DFT results

Within TM, a freestanding sheet of As₂SSe₂ (R-3m) (number of layers: 2) is found to have an E_vac − E_CBM of 4.43 eV.
Within HSE, CdPb₃SSe₃ (0 1 0) (Cm) (film 4.2 angstroms in thickness) is found to have a calculated band gap E_g of 2.49 eV.
A neutral Mn-on-Tl antisite in Tl2CdMnF6 (Fm-3m) (30-atom cell, from the pure elements) was studied in r²SCAN, where its E_form equals 1.92 eV.
Within GGA-PBEsol, Au substituting for Rh (Au_Rh) (4-fold site) in PtRh₃La₂P₄ (C222) (site fraction 1/9) is found to have a length of lattice vector a of 5.962 Å, a b-axis length of 5.981 Å, a c lattice constant of 9.505 Å, an avg. dopant–NN distance (4 neighbors) of 2.583 Å and a relative change in volume per atom of 1.453 %.
Within GGA-PBEsol, neutral Al on the Sc site (Al_Sc) (site 3 of 4) in Al₂ZrSc₉ (P4/mmm) (24-atom supercell) is found to have an electronic density of states near the Fermi level (within about 0.4 eV) of 1.241 states/eV per atom.
Within HSE03, Cd₃Mg₂Te₅ (1 0 0) (C2) (film 5.1 angstroms in thickness) is found to have a calculated band gap E_g of 2.12 eV. Measurements on Cd0.6Mg0.4Te (alloy, F-43m) find a band gap of 2.35 eV (film, 5 K).
Within r²SCAN, Fe₂Ca₂Ge₂N (0 1 0) (C2/m) (film 3.9 angstroms in thickness) is found to have an electron work function of 3.77 eV.
Within r2SCAN+D4, AlInTe₃ (0 0 1) (P2₁/c) (film 11.1 angstroms in thickness) is found to have a surface energy of 0.42 J/m^2.
InVF₃ (0 1 0) (C2/m) (film 8.0 angstroms in thickness) was studied in GGA-PBEsol, where its surface energy equals 0.38 J/m^2.
W4Ge3Si5 (Amm2) was studied in MS-B86bl, where its electronic density of states near the Fermi level (within about 0.4 eV) equals 0.173 states/eV per atom.
A neutral Fr vacancy (V_Fr) (next to 6 Br) in Fr₄ClBr₃ (Pm-3m) (32-atom supercell, referenced to the pure elements) was studied in r2SCAN+D3(BJ)-ATM (remark: doubtful: it includes the strain energy of another functional's geometry), where its E_form equals 5.30 eV.
NiPt₄Co (1 1 0) (P4/mmm) (film 7.7 angstroms in thickness) was studied in HSE, where its electronic density of states near the Fermi level (within about 0.2 eV) equals 0.303 states/eV per atom, its spin polarization near E_F equals 15.43 % and its largest single-site spin moment (m_max) equals 2.523 Bohr magnetons.
The (100) surface of RuCu5 (C2/m) (7.7 Å film) was studied in GGA-PBEsol, where its electron work function equals 4.83 eV.
Na substituting for Si in Zr2Si (I4/mcm) (1 in 8) was studied in MS1, where its electronic density of states near the Fermi level (within about 0.4 eV) equals 0.624 states/eV per atom.
Y₈As₄P₃S (R-3m) was studied in OFR2, where its electronic density of states near the Fermi level (within about 0.4 eV) equals 0.169 states/eV per atom.
silver indium telluride (I-42d) was studied in HSE, where its calculated width of the largest electronic gap close to E_F equals 1.006 eV and its calculated HOMO-LUMO energy gap ΔE_HL equals 1.006 eV. In the lab, it shows a band gap of 0.96 eV.
Y2MnSeS3 (R-3m) was studied in GGA-PBEsol, where its magnetization M equals 0.71 μ_B/atom.
Within BLYP, sodium disulfide (I4/mmm) is found to have a calculated band gap E_g of 1.42 eV.
Neutral Co on the Se site (Co_Se) (next to 1 Co and 3 Cr) in CoCr₄InSe₈ (F-43m) (28-atom supercell) was studied in GGA-PBEsol (remark: doubtful), where its average outward breathing displacement of the defect's nearest neighbours equals -0.083 Å and its maximum host-atom displacement equals 0.141 Å.
Br substituting for Te (Br_Te) in Zr₂BTe (P6₃/mmc) (with 12.5% bromine) was studied in HSE, where its electronic density of states near the Fermi level (within about 0.4 eV) equals 0.354 states/eV per atom.
Ge substituting for Si (Ge_Si) (site 1 of 5) in NiCo₂VSi₅ (P3m1) (site fraction 1/20) was studied in r²SCAN, where its length of lattice vector a equals 3.770 Å, its c lattice constant equals 9.443 Å, its avg. dopant–NN distance (10 neighbors) equals 2.570 Å and its relative change in volume per atom equals 0.652 %.
Within GGA-PBEsol, the (100) surface of IrRhCo2 (I-4m2) (7.2 Å film) is found to have a surface energy of 3.02 J/m^2.
Within rVV10, Ag substituting for Bi (Ag_Bi) (3-fold site) in laitakarite (Bi₄Se₃) (site fraction 1/16) is found to have a calculated HOMO-LUMO energy gap ΔE_HL of 0.000 eV.
Within HSEsol, MgRbSbBr₆ (11-20) (P312) (film 10.6 angstroms in thickness) is found to have a VBM depth below vacuum of 7.20 eV.